Calculated properties

At the r²SCAN level, FrRbK<sub>2</sub>Br<sub>3</sub>Cl (Pm) shows a volume per atom of 39.8 Å^3/atom.
At the r²SCAN level, CaRu<sub>2</sub>Ga<sub>5</sub> (C2/m) shows a volume per atom of 17.4 Å^3/atom.
According to PBEsol, scheelite-type UGeO<sub>4</sub> has a volume per atom of 11.9 Å^3/atom. In experiments on it, the volume is 12.09 Å³/atom (diffraction).
According to PET-OMat-S (machine-learned potential), ordered CuCNSe<sub>0.5</sub>S<sub>0.5</sub> (Pm) has a volume per atom of 18.8 Å^3/atom.
At the PET-OMat-S (machine-learned potential) level, AlGe<sub>2</sub>Sb (I-42d) shows a volume per atom of 27.3 Å^3/atom.
According to r²SCAN, ordered Cd<sub>0.5</sub>Hg<sub>0.5</sub>S (I-42d) has a volume per atom of 25.7 Å^3/atom.
According to r²SCAN, Pt<sub>2</sub>NiCu<sub>4</sub> (C2/m) has a volume per atom of 12.7 Å^3/atom.
According to r²SCAN, Ti<sub>2</sub>GaN (P6<sub>3</sub>/mmc) has a volume per atom of 12.9 Å^3/atom.